Simulation summary

DFT (PBE) predicts that Ga$_3$PAsSb(11$\bar{2}$0) surface [P3m1] (4.1 Å thick layer) has a ⟨d$_{NN}$⟩ of 2.414 angstrom, a vertical distance between the film's topmost and bottommost nuclei of 3.054 angstrom and a closest atom–atom distance of 2.316 angstrom.

r2SCAN meta-GGA predicts that a B-for-Si substitution (B$_\text{Si}$) (next to 4 Si) in ordered Si$_{0.5}$Ge$_{0.5}$ [P$\bar{3}$m1] (-1.2% (0001) epitaxial strain, dopant fraction 1/16) (remark: doubtful: it includes the strain energy of another functional's geometry) has a substitution energy E$_{sub}$ of 0.77 eV.

DFT (PBE) predicts that Ni(110) surface [Fm$\bar{3}$m] (8.7 Å thick layer) has a workfunction of 4.55 eV. As measured, the (110) surface of Ni (Fm-3m) has a work function of 5.04 eV (fcc, single crystal, (110) face, photoemission).

rev-vdW-DF2 predicts that α-SnO has a length of lattice vector a of 3.846 angstrom, a lattice parameter c of 4.845 angstrom, a volumetric mass density of 6.243 g cm⁻³, a ⟨d$_{NN}$⟩ of 2.246 angstrom and an average interlayer spacing of 4.845 angstrom. Experimentally, SnO (P4/nmm) has a = 3.8, c = 4.82 Å (B10 or B11 type) and a density of 6.45 g/cm³ (tP4).

LAK gives Al2AsSb [R3m] (remark: doubtful: it includes the strain energy of another functional's geometry) an E$_f$ of -0.36 eV/atom.

DFT (PBEsol) predicts that TaNbAsP(010) surface [Imm2] (6.8 Å thick layer) (remark: doubtful) has a density of states within about 0.2 eV of the Fermi energy of 0.465 states/eV per atom.

r2SCAN meta-GGA predicts that a 2D slab of ordered Sn$_{0.5}$Ge$_{0.5}$Se$_2$ has a theoretical bandgap of 0.51 eV.

DFT (PBE) gives In [I$\bar{4}$3m] a length of lattice vector a of 11.74 angstrom.

MACE-MPA-0 (machine-learned potential) predicts that HfGeO4 [F222] has a volume per atom of 12.6 Å3/atom. As measured, HfGeO4 (I41/a) has a volume of 10.34 Å³/atom (diffraction).

PET-MAD-S 1.6 (machine-learned potential) gives MoRu(11$\bar{2}$0) surface [P$\bar{6}$m2] (9.6 Å thick layer) a surface formation energy of 2.83 J/m².

GLLB-SC predicts that a 2D slab of δ-GaSe [P6$_3$mc] (3-layer) has a directional harmonic mean hole mass ⟨1/m$_h$*⟩⁻¹ of 1.826 mₑ.

PBE+D3 predicts that ordered Mg$_{0.5}$Cd$_{0.5}$Se(11$\bar{2}$0) surface [P3m1] (6.5 Å thick layer) has an ionization energy of 5.97 eV.

DFT (PBEsol) gives SrBiO$_2$I(100) surface [Cmcm] (8.8 Å thick layer) an EA of 4.52 eV.

DFT (PBE) predicts that the (010) surface of PbSiGe2 [Pmn21] (8.5 Å film) has a density of states within about 0.2 eV of the Fermi energy of 0.291 states/eV per atom.

PBE+D3(BJ) predicts that Mg$_3$La$_3$Tl$_2$Ga [P$\bar{6}$] (remark: doubtful: it includes the strain energy of another functional's geometry) has an E$_f$ of -0.42 eV/atom.

DFT (PBEsol) predicts that a Co-for-Ni substitution (Co$_\text{Ni}$) in vaesite (NiS$_2$) (1-in-8 replacement) has a substitution energy E$_{sub}$ of -0.39 eV.

DFT (PBEsol) gives a Sn-for-Hf substitution (Sn$_\text{Hf}$) in Hf$_2$TiN$_3$ [I4/mmm] (1-in-10 replacement) a length of lattice vector a of 3.132 angstrom, a lattice parameter c of 13.31 angstrom, an average distance from the dopant site to its 6 nearest neighbors of 2.204 angstrom and a per-atom volume change ΔV/V$_0$ of 0.868 %.

DFT (PBEsol) predicts that Co$_2$CdSi(110) surface [P4/mmm] (7.9 Å thick layer) (remark: doubtful: it includes the strain energy of another functional's geometry) has a surface formation energy of 1.91 J/m².

DFT (PBEsol) predicts that the (11-20) surface of NbMoN2 [P-6m2] (5.8 Å film) has a workfunction of 4.27 eV.

DFT-LDA gives a 2D slab of ε-InSe (1L) an ionization energy of 6.22 eV.

rev-vdW-DF2 predicts that Co$_2$ZrSi$_2$(100) surface [I4/mmm] (7.4 Å thick layer) has a workfunction of 4.74 eV.

LAK gives YSeH(11$\bar{2}$0) surface [P$\bar{6}$m2] (5.7 Å thick layer) an ionization energy of 4.63 eV.

HSEsol gives CaMgCo$_4$O$_8$ [Amm2] a theoretical bandgap of 2.87 eV.

DFT (PBE) gives Cu$_3$VSe$_3$S [R3m] a conduction-band effective mass of 1.62 mₑ.

DFT (PBE) predicts that a vanadium-for-W substitution in WMoS$_2$Te$_2$ [P3m1] (1-in-4 replacement) (remark: doubtful: it includes the strain energy of another functional's geometry) has a substitution energy E$_{sub}$ of -0.57 eV.

rev-vdW-DF2 predicts that W$_2$Mo$_2$SeTe$_7$ [P3m1] has a length of lattice vector a of 3.504 angstrom and a lattice parameter c of 27.94 angstrom.

DFT (PBE) predicts that the (010) surface of Ga5As4Sb [Cm] (6.2 Å film) has a surface formation energy of 0.55 J/m².

revPBE+D3(BJ) predicts that a 2D slab of BiSb$_5$Se$_3$Te$_6$ [Cm] (1L) has an EA of 4.14 eV.

rev-vdW-DF2 predicts that a (110)-cut slab of PbS (approximately 8 Å thick, with Sn on the outermost Pb sites) has an ionization energy of 5.17 eV.

TPSS predicts that Th$_2$Zn [I4/mcm] has a density of states within about 0.4 eV of the Fermi energy of 1.126 states/eV per atom.

DFT (PBEsol) predicts that PtSeTe [P3m1] has a volume per atom of 21.8 Å3/atom.

DFT (PBEsol) gives CoB [Pnma] (remark: doubtful) a density of states within about 0.2 eV of the Fermi energy of 0.180 states/eV per atom.